Relaxed structures from a DFT study of K on Al's site in Y3Al5O12 (Ia-3d)

They can include metastable forms and reference structures, such as a clean host or a free molecule. Learned potentials proposed many of the starting structures, and made any amorphous part.

A periodic cell (Al19KO48Y12, charge -2), relaxed in HSE06:
80
Lattice="6.0052 6.0052 -6.0052 6.0052 6.0052 6.0052 6.0052 -6.0052 -6.0052" pbc="T T T"
O 11.643 0.879 -9.856
Al 10.503 0.041 -8.887
O 13.262 2.457 -8.622
O 9.304 1.214 -8.329
Al 12.008 2.996 -7.531
O 8.448 3.409 -7.187
O 7.778 -0.418 -6.611
O 6.886 -3.851 -6.376
O 11.409 1.771 -6.423
O 12.599 4.2 -6.372
Y 14.997 4.503 -6.062
Al 9.004 -1.525 -6.011
Al 6.007 -0.002 -6.007
Y 8.979 1.493 -6.007
Al 9.132 4.495 -5.964
K 6.009 6.002 -6.006
O 6.68 1.73 -5.644
O 10.209 -0.366 -5.421
O 13.744 6.368 -5.334
O 8.164 5.634 -5.125
O 8.465 -2.614 -4.756
O 14.408 2.643 -4.786
O 9.691 3.295 -4.792
Y 6.059 -2.986 -4.507
Al 5.965 2.878 -4.497
Y 12.013 2.972 -4.511
O 12.375 0.672 -4.275
O 6.372 -0.586 -4.203
O 11.596 5.401 -4.235
O 8.651 1.22 -3.611
O 15.422 4.823 -3.566
O 9.398 7.256 -3.549
O 7.188 3.562 -3.411
O 13.233 8.4 -3.363
O 4.793 2.32 -3.298
Al 3.004 -3.003 -3.003
Y 10.512 -0.055 -3.021
Y 4.511 -0.001 -2.975
Al 7.531 0.003 -2.999
Al 3.005 3.002 -3.004
Al 9.01 3.002 -3.004
Al 10.488 6 -3.01
Y 13.508 6.005 -3.033
Y 7.509 6.059 -2.984
O 13.227 3.682 -2.709
O 4.786 -2.397 -2.645
O 10.832 2.439 -2.598
O 8.621 -1.251 -2.459
O 2.597 1.18 -2.442
O 9.369 4.783 -2.397
O 6.424 0.602 -1.773
O 11.646 6.589 -1.805
O 5.645 5.332 -1.733
Y 6.007 3.031 -1.497
Al 12.054 3.123 -1.511
Y 11.957 8.989 -1.502
O 9.553 8.618 -1.253
O 8.329 2.707 -1.217
O 3.611 3.361 -1.223
O 9.858 0.369 -0.881
O 4.276 -0.365 -0.675
O 7.811 6.37 -0.587
O 11.339 4.273 -0.365
Al 6.007 -0.001 -0.002
Al 8.888 1.509 -0.043
Y 9.039 4.51 -0.003
Al 6.007 6.004 -0.001
Al 9.016 7.529 0.003
Y 3.023 1.499 0.053
O 5.422 1.803 0.363
O 6.61 4.233 0.415
O 11.131 9.852 0.369
O 10.241 6.421 0.603
O 9.572 2.595 1.179
Al 6.011 3.007 1.523
O 8.715 4.789 2.32
O 4.756 3.546 2.612
Al 7.516 5.962 2.879
Al 3.004 3.002 3.001
O 6.377 5.124 3.848

A periodic cell (Al19KO48Y12, charge -1, net moment 1 μB), relaxed in HSE06 with forces of up to 0.17 eV/Å left:
80
Lattice="6.0052 6.0052 -6.0052 6.0052 6.0052 6.0052 6.0052 -6.0052 -6.0052" pbc="T T T"
O 11.667 0.9 -9.842
Al 10.51 0.051 -8.895
O 13.292 2.533 -8.6
O 9.307 1.214 -8.335
Al 12.003 3.006 -7.521
O 8.437 3.401 -7.198
O 7.779 -0.407 -6.608
O 6.932 -3.795 -6.357
O 11.413 1.767 -6.427
O 12.592 4.197 -6.348
Al 8.998 -1.521 -6.008
Al 6.006 0.016 -6.002
Y 8.987 1.504 -6.019
Al 9.1 4.497 -5.972
Al 11.999 5.99 -5.992
Y 14.991 4.417 -5.916
O 6.675 1.749 -5.637
O 10.222 -0.366 -5.444
O 13.752 6.331 -5.335
O 8.079 5.637 -5.189
O 14.41 2.594 -4.771
O 9.689 3.311 -4.793
O 8.492 -2.558 -4.691
Y 6.098 -2.949 -4.484
Al 5.967 2.903 -4.491
Y 11.999 2.972 -4.508
O 12.404 0.665 -4.305
O 6.393 -0.569 -4.188
O 11.603 5.4 -4.22
O 8.676 1.224 -3.634
O 15.426 4.82 -3.574
O 9.385 7.224 -3.553
O 7.195 3.57 -3.403
O 13.24 8.4 -3.373
O 4.788 2.328 -3.303
Y 10.565 -0.088 -3.174
Y 4.515 -0.011 -2.973
Al 7.517 0.078 -2.993
Al 3.003 2.979 -2.981
Al 9.02 2.999 -3.014
Y 7.503 5.998 -3.024
Al 10.5 5.994 -2.993
Y 13.503 6.013 -3.012
Al 9.046 8.95 -2.976
Al 15.02 8.993 -3.014
O 4.782 -2.402 -2.651
O 13.237 3.685 -2.72
O 10.848 2.41 -2.569
O 2.605 1.167 -2.437
O 9.388 4.763 -2.402
O 8.628 -1.154 -2.345
O 6.411 0.623 -1.756
O 5.643 5.32 -1.751
O 11.646 6.608 -1.795
Y 5.983 3.03 -1.491
Al 12.074 3.146 -1.506
Y 11.994 9.021 -1.489
O 8.313 2.695 -1.242
O 3.601 3.355 -1.21
O 9.566 8.625 -1.224
O 9.722 0.286 -1.041
O 4.263 -0.366 -0.658
O 7.821 6.347 -0.622
O 11.35 4.284 -0.356
K 11.895 0.12 -0.055
Al 8.805 1.503 -0.07
Y 9.054 4.492 -0.015
Al 6.028 6.002 -0.037
Al 9.015 7.493 -0.006
Y 3.027 1.496 0.065
O 5.42 1.793 0.377
O 6.607 4.227 0.41
O 11.161 9.911 0.379
O 10.241 6.404 0.613
O 9.581 2.538 1.129
Al 6.012 3.002 1.522
O 8.723 4.768 2.305
O 4.757 3.546 2.629
Al 7.534 5.954 2.867
O 6.37 5.153 3.842

A periodic cell (Al19KO48Y12, charge +4), relaxed in HSE06 with forces of up to 0.14 eV/Å left:
80
Lattice="6.0052 6.0052 -6.0052 6.0052 6.0052 6.0052 6.0052 -6.0052 -6.0052" pbc="T T T"
O 11.624 0.912 -9.864
Al 10.45 0.108 -8.88
O 13.28 2.609 -8.635
O 9.203 1.269 -8.347
Al 11.99 3.04 -7.523
O 8.287 3.528 -7.148
O 7.796 -0.449 -6.657
O 11.404 1.781 -6.447
O 12.608 4.222 -6.376
Al 9.016 -1.516 -6.056
Al 6.077 -0.103 -5.997
Al 11.993 0.016 -6.025
Y 8.953 1.517 -6.048
Y 14.888 4.506 -5.94
Al 9.172 4.56 -5.88
O 6.69 1.645 -5.708
O 10.184 -0.353 -5.4
K 6.361 5.297 -5.382
O 13.775 6.284 -5.367
O 8.454 -2.742 -4.878
O 14.407 2.649 -4.879
O 9.652 3.283 -4.813
O 8.628 5.909 -4.773
Al 5.871 2.697 -4.576
Y 11.956 2.995 -4.572
Y 5.896 -3.028 -4.463
O 12.342 0.677 -4.258
O 11.566 5.386 -4.275
O 6.433 -0.661 -4.177
O 8.605 1.219 -3.602
O 15.448 4.833 -3.642
O 7.105 3.526 -3.539
O 4.74 2.277 -3.34
Y 10.46 0.098 -3.222
Al 8.92 -2.735 -3.119
Y 4.53 -0.037 -3.017
Al 8.908 3.004 -3.044
Al 10.456 5.866 -3.024
Y 13.486 5.885 -2.999
Al 2.999 -2.908 -2.949
Al 7.497 0.032 -2.941
Y 7.456 6.216 -2.786
O 9.472 7.448 -2.811
O 10.696 2.451 -2.675
O 13.206 3.606 -2.72
O 4.754 -2.381 -2.623
O 2.622 1.267 -2.441
O 9.281 4.746 -2.352
O 8.74 -1.105 -2.281
O 6.363 0.618 -1.766
O 11.672 6.47 -1.837
O 5.615 5.393 -1.749
Y 5.979 3.079 -1.59
Al 11.915 3.117 -1.64
O 9.688 8.19 -1.568
Y 12.024 8.741 -1.574
O 3.619 3.415 -1.288
O 11.663 0.595 -1.193
O 8.215 2.644 -1.067
O 4.247 -0.381 -0.75
O 12.466 1.636 -0.674
O 7.813 6.393 -0.55
O 11.431 4.159 -0.347
Y 3.117 1.499 -0.224
Y 9.055 4.527 -0.06
Al 5.959 -0.022 -0.046
Al 9.075 7.456 0.051
O 10.892 9.507 0.14
O 5.337 1.811 0.354
O 6.564 4.269 0.363
Al 8.226 1.917 0.556
O 10.292 6.343 0.603
O 9.589 2.711 1.264
Al 5.855 3.111 1.437
O 7.237 2.373 2.305
O 8.601 4.826 2.391
O 4.768 3.7 2.67
Al 7.558 6.123 2.845
Al 9.035 9.03 2.954
O 6.441 5.573 4.216

A periodic cell (Al19KO48Y12, charge +1, net moment 1 μB), relaxed in HSE06 with forces of up to 0.15 eV/Å left:
80
Lattice="6.0052 6.0052 -6.0052 6.0052 6.0052 6.0052 6.0052 -6.0052 -6.0052" pbc="T T T"
O 11.178 0.742 -10.39
Al 10.377 -0.006 -8.942
Al 14.93 2.982 -8.899
O 13.146 2.421 -8.753
O 9.275 1.233 -8.379
Al 11.999 3.029 -7.533
O 8.395 3.451 -7.165
O 7.76 -0.43 -6.633
O 11.394 1.797 -6.466
O 12.635 4.191 -6.372
O 6.998 -3.689 -6.212
Al 12.044 0.063 -6.15
Al 9.022 -1.512 -6.1
Y 8.959 1.512 -6.056
Al 12.032 5.981 -6.024
Al 9.175 4.48 -5.932
Y 15.081 4.467 -5.877
O 10.238 -0.334 -5.584
O 6.665 1.718 -5.65
O 16.278 6.495 -5.49
O 13.761 6.333 -5.382
O 8.187 5.622 -5.101
O 14.426 2.623 -4.786
O 9.718 3.255 -4.766
O 8.709 -2.506 -4.668
Y 5.868 -2.874 -4.514
Al 5.992 2.887 -4.492
Y 12.021 2.973 -4.526
O 12.384 0.688 -4.393
O 6.39 -0.642 -4.187
O 11.594 5.398 -4.233
O 8.65 1.164 -3.642
O 15.335 4.75 -3.533
O 9.38 7.255 -3.484
Y 10.492 -0.103 -3.373
O 7.229 3.507 -3.361
O 13.203 8.415 -3.386
O 4.775 2.321 -3.326
Al 2.956 -2.912 -2.952
Y 4.471 0.022 -2.962
Al 7.526 -0.016 -2.955
Al 9.051 2.905 -2.971
Y 7.571 5.91 -3.05
Al 10.491 5.984 -3
Y 13.448 5.977 -3.01
O 13.196 3.653 -2.704
O 4.747 -2.351 -2.588
O 10.87 2.246 -2.514
O 2.493 1.159 -2.406
O 9.377 4.729 -2.419
O 8.725 -1.145 -2.274
O 5.674 5.457 -1.926
O 6.392 0.615 -1.785
O 11.628 6.599 -1.796
Y 6.008 2.956 -1.522
Al 12.081 3.089 -1.48
Y 11.934 8.91 -1.483
O 8.458 2.555 -1.16
O 3.635 3.314 -1.226
O 9.565 8.653 -1.226
O 7.829 6.395 -0.688
O 4.283 -0.354 -0.647
O 11.31 4.272 -0.399
Y 9.027 4.552 -0.051
Al 12.002 5.996 0.004
Al 9.015 7.514 -0.007
Y 3.131 1.502 0.154
Al 8.869 1.604 0.254
O 6.614 4.255 0.29
O 5.461 1.797 0.367
O 11.262 9.944 0.358
O 10.238 6.412 0.6
O 9.549 2.804 1.289
Al 6.061 3.049 1.451
O 8.699 4.836 2.307
O 4.65 3.595 2.417
Al 7.477 5.96 2.773
Al 8.968 8.952 3.031
O 6.247 4.95 3.539
K 6.335 6.033 5.565

A periodic cell (Al19KO48Y12, charge +3, net moment 1 μB), relaxed in HSE06 with forces of up to 0.19 eV/Å left:
80
Lattice="6.0052 6.0052 -6.0052 6.0052 6.0052 6.0052 6.0052 -6.0052 -6.0052" pbc="T T T"
O 11.166 0.691 -10.454
Al 10.366 0.002 -8.966
O 13.143 2.47 -8.756
Al 14.888 2.946 -8.758
O 9.254 1.237 -8.393
Al 11.981 3.053 -7.521
O 8.353 3.445 -7.161
O 7.763 -0.438 -6.603
O 11.384 1.821 -6.459
O 12.651 4.202 -6.361
Al 9.063 -1.499 -6.168
Al 12.043 0.092 -6.166
O 7.146 -3.529 -6.109
Y 8.983 1.509 -6.062
Al 5.992 -0.042 -5.986
Al 12.012 5.987 -6.015
Al 9.15 4.466 -5.914
Y 14.944 4.502 -5.867
O 6.633 1.729 -5.653
O 10.241 -0.315 -5.6
O 13.734 6.358 -5.373
O 8.141 5.627 -5.124
O 14.416 2.624 -4.784
O 9.701 3.242 -4.749
O 9.182 -2.513 -4.593
Y 5.775 -2.889 -4.501
Y 12.006 2.974 -4.5
O 12.375 0.691 -4.397
Al 6.038 2.802 -4.424
O 6.403 -0.676 -4.186
O 11.576 5.406 -4.228
O 8.618 1.172 -3.626
O 15.335 4.748 -3.558
Y 10.487 -0.003 -3.364
O 7.226 3.524 -3.366
O 9.383 7.28 -3.415
O 13.139 8.42 -3.396
O 4.761 2.298 -3.343
Y 7.574 5.906 -3.051
Y 4.452 0 -2.958
Al 9.05 2.914 -2.953
Al 10.491 5.978 -2.972
Y 13.438 5.963 -3.015
Al 7.513 -0.037 -2.946
O 13.212 3.664 -2.7
O 4.717 -2.356 -2.575
O 10.917 2.228 -2.458
O 2.454 1.126 -2.395
O 9.37 4.724 -2.414
O 8.724 -1.185 -2.285
O 5.668 5.49 -1.943
O 6.374 0.603 -1.783
O 11.64 6.589 -1.775
Y 6.007 2.951 -1.533
Y 12.07 8.871 -1.524
Al 12.141 3.121 -1.44
O 3.658 3.3 -1.252
O 8.445 2.556 -1.174
O 9.697 8.694 -1.139
O 7.843 6.432 -0.699
O 4.271 -0.38 -0.634
O 11.285 4.255 -0.387
Y 9.01 4.548 -0.059
Al 9.041 7.506 0.03
Y 3.163 1.457 0.122
Al 8.865 1.595 0.222
O 6.609 4.27 0.258
O 10.272 0.452 0.433
O 5.441 1.804 0.361
O 11.263 9.97 0.406
O 10.243 6.388 0.626
O 9.523 2.771 1.291
Al 6.057 3.074 1.407
O 4.44 3.676 2.15
O 8.678 4.806 2.306
Al 7.446 5.92 2.756
Al 8.948 3.083 3.05
Al 8.959 8.94 3.023
O 6.17 4.879 3.474
K 6.366 6.174 5.449

A periodic cell (Al19KO48Y12, charge +4), relaxed in DD-RSH-CAM with forces of up to 0.14 eV/Å left:
80
Lattice="6.0052 6.0052 -6.0052 6.0052 6.0052 6.0052 6.0052 -6.0052 -6.0052" pbc="T T T"
O 11.623 0.909 -9.851
Al 10.45 0.108 -8.879
O 13.282 2.618 -8.633
O 9.204 1.266 -8.354
Al 11.997 3.043 -7.517
O 8.297 3.518 -7.15
O 7.794 -0.448 -6.642
O 11.424 1.782 -6.447
O 12.599 4.22 -6.365
Al 9.016 -1.513 -6.057
Y 8.942 1.517 -6.054
Al 6.079 -0.112 -5.987
Al 11.992 0.016 -6.028
Y 14.882 4.496 -5.932
Al 9.173 4.558 -5.887
O 6.675 1.638 -5.702
O 10.175 -0.341 -5.414
K 6.343 5.32 -5.403
O 13.776 6.286 -5.361
O 8.48 -2.735 -4.874
O 14.427 2.643 -4.886
O 9.644 3.282 -4.826
O 8.601 5.898 -4.808
Al 5.871 2.699 -4.573
Y 11.951 2.989 -4.578
Y 5.883 -3.03 -4.453
O 12.346 0.673 -4.262
O 11.559 5.399 -4.264
O 6.428 -0.648 -4.172
O 8.607 1.22 -3.58
O 15.446 4.831 -3.628
O 7.111 3.508 -3.541
O 4.746 2.288 -3.335
Y 10.461 0.086 -3.238
Al 8.922 -2.743 -3.12
Al 8.918 3.01 -3.072
Y 4.537 -0.036 -3.009
Al 10.467 5.867 -3.001
Y 13.489 5.873 -2.994
Al 3.003 -2.897 -2.94
Al 7.497 0.031 -2.94
Y 7.46 6.214 -2.793
O 9.469 7.438 -2.786
O 10.697 2.474 -2.688
O 13.199 3.599 -2.733
O 4.759 -2.388 -2.611
O 2.636 1.269 -2.454
O 9.282 4.746 -2.367
O 8.735 -1.115 -2.301
O 6.366 0.595 -1.762
O 5.616 5.405 -1.752
O 11.677 6.462 -1.829
Al 11.914 3.119 -1.651
Y 5.986 3.082 -1.583
O 9.672 8.17 -1.565
Y 12.007 8.73 -1.572
O 3.606 3.419 -1.288
O 11.675 0.61 -1.225
O 8.196 2.659 -1.024
O 4.255 -0.382 -0.735
O 12.457 1.64 -0.711
O 7.814 6.383 -0.548
O 11.446 4.15 -0.351
Y 3.135 1.502 -0.219
Y 9.053 4.523 -0.059
Al 5.963 -0.023 -0.041
Al 9.07 7.439 0.049
O 10.907 9.507 0.146
O 5.35 1.818 0.344
O 6.527 4.279 0.367
Al 8.219 1.919 0.583
O 10.291 6.337 0.595
O 9.573 2.722 1.283
Al 5.854 3.107 1.435
O 7.239 2.381 2.289
O 8.608 4.836 2.412
O 4.768 3.675 2.67
Al 7.567 6.135 2.837
Al 9.04 9.025 2.958
O 6.449 5.61 4.195

A periodic cell (Al19KO48Y12, charge +2), relaxed in DD-RSH-CAM with forces of up to 0.16 eV/Å left:
80
Lattice="6.0052 6.0052 -6.0052 6.0052 6.0052 6.0052 6.0052 -6.0052 -6.0052" pbc="T T T"
O 11.13 0.749 -10.414
Al 10.354 0.019 -8.952
O 13.118 2.486 -8.776
Al 14.854 2.938 -8.778
O 9.229 1.236 -8.387
Al 11.973 3.056 -7.525
O 8.374 3.448 -7.148
O 7.77 -0.457 -6.586
O 11.411 1.818 -6.462
O 12.627 4.195 -6.363
Al 9.084 -1.493 -6.167
Al 12.041 0.091 -6.167
O 7.111 -3.558 -6.11
Al 5.994 -0.034 -5.979
Y 8.946 1.519 -6.049
Al 12.036 5.966 -6.022
Al 9.172 4.464 -5.917
Y 15.104 4.468 -5.837
O 10.238 -0.3 -5.609
O 6.65 1.703 -5.623
O 13.755 6.328 -5.383
O 8.195 5.626 -5.117
O 14.441 2.623 -4.776
O 9.706 3.24 -4.752
O 9.215 -2.518 -4.603
Y 5.743 -2.89 -4.503
Al 5.988 2.886 -4.482
Y 12.023 2.972 -4.509
O 12.384 0.679 -4.399
O 6.394 -0.672 -4.181
O 11.58 5.42 -4.221
O 8.639 1.17 -3.6
O 15.332 4.76 -3.523
Y 10.496 -0.015 -3.369
O 7.226 3.504 -3.362
O 9.372 7.271 -3.425
O 13.109 8.449 -3.367
O 4.773 2.314 -3.328
Y 7.575 5.869 -3.061
Y 4.456 0.011 -2.967
Al 7.518 -0.035 -2.958
Al 9.046 2.914 -2.958
Al 10.491 5.987 -2.973
Y 13.428 5.97 -3.013
O 13.217 3.65 -2.694
O 4.705 -2.369 -2.576
O 10.919 2.255 -2.475
O 2.466 1.137 -2.402
O 9.374 4.729 -2.42
O 8.721 -1.192 -2.335
O 5.662 5.513 -1.947
O 6.386 0.583 -1.788
O 11.632 6.578 -1.767
Y 6.025 2.927 -1.546
Al 12.14 3.112 -1.441
Y 11.978 8.905 -1.423
O 8.461 2.552 -1.164
O 3.648 3.298 -1.242
O 9.582 8.654 -1.186
O 7.831 6.409 -0.682
O 4.284 -0.378 -0.634
O 11.294 4.251 -0.384
Y 9.001 4.543 -0.055
Al 9.02 7.501 0.023
Y 3.167 1.455 0.122
Al 8.847 1.599 0.242
O 6.588 4.257 0.255
O 5.464 1.791 0.353
O 11.293 9.964 0.376
O 10.267 0.514 0.483
O 10.229 6.386 0.605
O 9.466 2.792 1.305
Al 6.055 3.056 1.403
O 4.443 3.658 2.131
O 8.672 4.826 2.333
Al 7.44 5.931 2.781
Al 8.972 8.944 3.027
Al 8.915 3.097 3.066
O 6.167 4.923 3.501
K 6.349 6.1 5.536

A periodic cell (Al19KO48Y12), relaxed in DD-RSH-CAM:
80
Lattice="6.0052 6.0052 -6.0052 6.0052 6.0052 6.0052 6.0052 -6.0052 -6.0052" pbc="T T T"
O 11.132 0.753 -10.356
Al 14.987 2.985 -8.977
Al 10.369 -0.012 -8.923
O 13.163 2.391 -8.718
O 9.273 1.221 -8.371
Al 12.005 3.01 -7.537
O 8.447 3.448 -7.178
O 7.756 -0.408 -6.629
O 11.406 1.78 -6.465
O 12.602 4.185 -6.368
O 6.902 -3.775 -6.296
Al 8.962 -1.529 -6.053
Al 12.038 0.044 -6.135
Y 8.96 1.514 -6.052
Al 9.182 4.486 -5.944
Y 15.056 4.451 -5.885
O 6.665 1.735 -5.663
O 10.216 -0.373 -5.575
O 13.747 6.336 -5.396
O 16.227 6.491 -5.419
O 8.199 5.612 -5.104
O 14.427 2.622 -4.792
O 9.705 3.264 -4.783
O 8.475 -2.512 -4.695
Y 6.047 -2.821 -4.529
Al 5.984 2.874 -4.498
Y 12 2.957 -4.522
O 12.385 0.674 -4.395
O 6.388 -0.565 -4.182
O 11.595 5.416 -4.235
O 8.694 1.161 -3.629
O 15.328 4.748 -3.51
O 9.367 7.237 -3.512
Y 10.527 -0.218 -3.374
O 7.228 3.483 -3.365
O 13.23 8.431 -3.394
O 4.786 2.341 -3.309
Al 2.984 -2.904 -2.967
Y 4.494 0.027 -2.962
Al 7.548 0.011 -2.956
Al 9.065 2.903 -2.975
Y 7.588 5.91 -3.033
Al 10.49 5.994 -3.014
Y 13.445 5.983 -3.005
O 13.188 3.648 -2.711
O 4.787 -2.365 -2.619
O 10.848 2.329 -2.548
O 2.54 1.188 -2.442
O 9.381 4.745 -2.421
O 8.728 -1.132 -2.29
O 5.674 5.46 -1.918
O 6.408 0.612 -1.779
O 11.623 6.609 -1.816
Y 6.011 2.958 -1.509
Al 12.052 3.1 -1.5
Y 11.921 8.968 -1.535
O 3.601 3.33 -1.203
O 9.517 8.648 -1.239
O 8.469 2.561 -1.145
O 7.827 6.367 -0.658
O 4.277 -0.341 -0.647
O 11.346 4.3 -0.397
Al 6.014 -0.017 -0.018
Y 9.055 4.542 -0.025
Al 12.001 6.031 -0.012
Al 9.005 7.517 -0.021
Y 3.072 1.525 0.134
Al 8.858 1.616 0.281
O 6.567 4.238 0.321
O 5.447 1.796 0.364
O 11.217 9.902 0.364
O 10.239 6.429 0.571
O 9.544 2.818 1.289
Al 6.017 3.025 1.489
O 8.715 4.864 2.325
O 4.713 3.48 2.559
Al 7.498 5.999 2.791
Al 8.969 8.963 3.037
O 6.307 5.074 3.611
K 6.274 5.977 5.681

A periodic cell (Al19KO48Y12, charge -1, net moment 1 μB), relaxed in DD-RSH-CAM:
80
Lattice="6.0052 6.0052 -6.0052 6.0052 6.0052 6.0052 6.0052 -6.0052 -6.0052" pbc="T T T"
O 11.64 0.86 -9.876
Al 8.987 3.005 -8.987
Al 14.986 2.997 -9.004
Al 10.5 0.043 -8.889
O 13.24 2.468 -8.623
O 9.305 1.219 -8.341
Al 12.015 2.995 -7.501
O 8.458 3.406 -7.175
O 7.771 -0.413 -6.596
O 6.931 -3.818 -6.406
O 11.417 1.77 -6.412
O 12.614 4.187 -6.354
Al 8.987 -1.531 -6.027
Al 6.007 0.01 -5.99
Al 12.005 -0.002 -6.014
Y 8.971 1.491 -6.002
Al 9.147 4.484 -5.96
Y 15.021 4.504 -6.04
Al 12.05 5.983 -6.008
O 6.657 1.736 -5.643
O 10.191 -0.384 -5.436
O 13.76 6.367 -5.344
O 8.197 5.656 -5.151
O 8.364 -2.672 -4.838
O 14.43 2.638 -4.777
O 9.688 3.291 -4.784
Al 5.964 2.891 -4.498
Y 12.026 2.95 -4.519
Y 5.948 -2.976 -4.41
O 12.368 0.653 -4.285
O 6.346 -0.572 -4.186
O 11.6 5.423 -4.231
O 8.649 1.222 -3.597
O 15.418 4.821 -3.54
O 9.396 7.257 -3.53
O 7.189 3.561 -3.41
O 13.222 8.421 -3.355
O 4.794 2.333 -3.299
Y 10.494 -0.08 -3.046
Y 4.504 0.019 -2.964
Al 7.523 0.008 -3.003
Al 3.012 2.995 -2.998
Al 9.003 3.001 -3.008
Y 7.508 6.047 -2.993
Al 10.494 6.002 -3.003
Y 13.512 6.023 -3.042
O 13.23 3.691 -2.706
O 4.782 -2.414 -2.613
O 10.845 2.452 -2.585
O 8.615 -1.257 -2.514
O 2.576 1.167 -2.444
O 9.38 4.782 -2.405
O 6.428 0.588 -1.769
O 11.649 6.565 -1.798
O 5.644 5.348 -1.739
Al 12.008 3.236 -1.57
Y 6.02 3.039 -1.504
Y 11.936 8.983 -1.507
O 8.343 2.712 -1.215
O 3.599 3.332 -1.208
O 9.537 8.632 -1.245
O 9.86 0.367 -0.879
O 4.31 -0.385 -0.654
O 7.809 6.371 -0.586
O 11.378 4.252 -0.323
Al 8.893 1.51 -0.052
Y 9.016 4.517 0.005
Al 9.011 7.526 0
Y 3.194 1.463 0.122
O 5.455 1.799 0.365
O 6.602 4.234 0.408
O 11.171 9.889 0.365
O 10.232 6.411 0.58
O 9.569 2.6 1.181
Al 6.017 3.017 1.52
O 8.723 4.784 2.332
O 4.721 3.52 2.572
Al 7.51 5.946 2.862
O 6.358 5.113 3.812
K 6.049 6.041 5.953

A periodic cell (Al19KO48Y12, charge -2), relaxed in DD-RSH-CAM:
80
Lattice="6.0052 6.0052 -6.0052 6.0052 6.0052 6.0052 6.0052 -6.0052 -6.0052" pbc="T T T"
O 11.645 0.873 -9.842
Al 10.505 0.047 -8.877
O 13.259 2.474 -8.627
O 9.303 1.216 -8.334
Al 12.009 2.997 -7.531
O 8.47 3.41 -7.182
O 7.78 -0.418 -6.595
O 6.882 -3.838 -6.374
O 11.425 1.773 -6.422
O 12.587 4.197 -6.369
Y 14.998 4.499 -6.063
Al 9.005 -1.525 -6.01
Al 6.007 -0.001 -6.007
Y 8.973 1.494 -6.007
Al 9.142 4.497 -5.958
K 6.009 6.003 -6.006
O 6.67 1.726 -5.646
O 10.205 -0.363 -5.433
O 13.74 6.364 -5.344
O 8.176 5.636 -5.131
O 8.482 -2.619 -4.759
O 14.421 2.646 -4.788
O 9.685 3.293 -4.791
Y 6.059 -2.986 -4.504
Al 5.959 2.869 -4.499
Y 12.013 2.967 -4.51
O 12.372 0.662 -4.279
O 6.369 -0.574 -4.199
O 11.596 5.417 -4.233
O 8.654 1.217 -3.599
O 15.424 4.828 -3.544
O 9.393 7.252 -3.533
O 7.183 3.54 -3.413
O 13.231 8.413 -3.361
O 4.792 2.325 -3.296
Al 3.004 -3.003 -3.003
Y 10.508 -0.057 -3.021
Y 4.508 -0.001 -2.969
Al 7.532 0.003 -3
Al 3.005 3.002 -3.004
Al 9.01 3.001 -3.004
Al 10.487 6.001 -3.009
Y 13.509 6.005 -3.038
Y 7.515 6.058 -2.983
O 13.228 3.677 -2.711
O 4.788 -2.41 -2.647
O 10.838 2.461 -2.596
O 8.626 -1.249 -2.476
O 2.594 1.175 -2.464
O 9.367 4.784 -2.41
O 6.423 0.586 -1.775
O 11.649 6.578 -1.809
O 5.647 5.342 -1.729
Y 6.007 3.038 -1.498
Al 12.061 3.134 -1.508
Y 11.956 8.989 -1.507
O 8.335 2.708 -1.217
O 3.598 3.358 -1.22
O 9.536 8.623 -1.249
O 9.845 0.367 -0.876
O 4.28 -0.362 -0.665
O 7.814 6.368 -0.575
O 11.349 4.277 -0.362
Al 6.007 -0.001 -0.001
Al 8.878 1.506 -0.05
Y 9.044 4.51 -0.004
Al 6.007 6.004 -0.001
Al 9.015 7.529 0.002
Y 3.023 1.503 0.054
O 5.434 1.807 0.36
O 6.595 4.23 0.415
O 11.137 9.839 0.367
O 10.239 6.421 0.587
O 9.55 2.593 1.173
Al 6.011 3.006 1.523
O 8.717 4.787 2.325
O 4.759 3.53 2.617
Al 7.515 5.956 2.869
Al 3.004 3.002 3.001
O 6.375 5.13 3.835

A periodic cell (Al19KO48Y12, charge -1, net moment 1 μB), relaxed in DD-RSH-CAM with forces of up to 0.15 eV/Å left:
80
Lattice="6.0052 6.0052 -6.0052 6.0052 6.0052 6.0052 6.0052 -6.0052 -6.0052" pbc="T T T"
O 11.66 0.885 -9.849
Al 10.506 0.055 -8.894
O 13.281 2.543 -8.609
O 9.3 1.214 -8.349
Al 12.002 3.004 -7.524
O 8.449 3.405 -7.191
O 7.78 -0.411 -6.596
O 6.918 -3.799 -6.356
O 11.424 1.766 -6.433
O 12.575 4.191 -6.348
Al 8.997 -1.524 -6.013
Al 6.008 0.012 -6
Y 8.974 1.501 -6.022
Al 9.114 4.497 -5.969
Al 11.995 5.988 -5.996
Y 14.99 4.412 -5.937
O 6.661 1.743 -5.641
O 10.216 -0.368 -5.452
O 13.751 6.329 -5.357
O 8.106 5.637 -5.184
O 14.424 2.608 -4.78
O 9.678 3.305 -4.796
O 8.505 -2.567 -4.702
Y 6.106 -2.953 -4.484
Al 5.962 2.893 -4.494
Y 11.995 2.961 -4.508
O 12.402 0.649 -4.309
O 6.398 -0.56 -4.177
O 11.599 5.418 -4.222
O 8.678 1.222 -3.621
O 15.423 4.826 -3.572
O 9.378 7.229 -3.529
O 7.187 3.558 -3.408
O 13.234 8.409 -3.367
O 4.789 2.339 -3.3
Y 10.556 -0.112 -3.18
Y 4.517 -0.004 -2.966
Al 7.534 0.061 -2.978
Al 3.003 2.978 -2.982
Al 9.018 2.997 -3.016
Y 7.504 6.004 -3.021
Al 10.493 5.993 -2.996
Y 13.5 6 -3.018
Al 9.033 8.962 -2.973
Al 15.015 9 -3.009
O 4.785 -2.415 -2.658
O 13.237 3.672 -2.72
O 10.851 2.435 -2.573
O 2.605 1.166 -2.452
O 9.377 4.765 -2.417
O 8.669 -1.123 -2.326
O 6.417 0.611 -1.757
O 11.646 6.586 -1.8
O 5.641 5.34 -1.747
Y 5.984 3.042 -1.494
Al 12.077 3.146 -1.505
Y 11.985 9.008 -1.495
O 8.317 2.701 -1.238
O 3.589 3.349 -1.21
O 9.545 8.622 -1.225
O 9.767 0.335 -1.002
O 4.267 -0.364 -0.651
O 7.826 6.345 -0.608
O 11.365 4.283 -0.352
K 11.933 0.094 -0.054
Al 8.773 1.53 -0.049
Y 9.066 4.501 -0.011
Al 6.031 6.005 -0.038
Al 9.014 7.495 -0.004
Y 3.03 1.501 0.075
O 5.437 1.797 0.373
O 6.587 4.225 0.414
O 11.162 9.894 0.374
O 10.242 6.409 0.596
O 9.554 2.552 1.131
Al 6.011 2.999 1.523
O 8.725 4.774 2.319
O 4.756 3.525 2.63
Al 7.533 5.954 2.862
O 6.368 5.149 3.823
